First-principles data

Task: estimate the DFT-PBEsol result for Pd₃Au₃Cu₃InSn₂ (P1̄, #2).
Answer: average nearest-neighbor distance around Sn (CN = 12) 2.821 Å

Task: estimate the DFT (LDA) result for Au₃Zn (P4/mmm, #123).
Answer: atomic volume 15.9 A^3/atom
Measurements on Au3Zn (Cmce) find a volume of 16.26 Å³/atom (diffraction).

Q: What does DFT-PBEsol give for orthorhombic BeSiN2 (Pna21) (at 10 GPa)?
A: The atomic volume is 8.0 A^3/atom.
As measured, BeSiN2 (Pna21) at ambient pressure has a volume of 8.36 Å³/atom (diffraction).

Task: estimate the HSE06+D3(BJ) result for tantalum tetrafluoride (TaF₄) (I4/mmm, #139).
Answer: density of electronic states g(E) within roughly 0.2 eV on either side of the Fermi level 0.244 states/eV per atom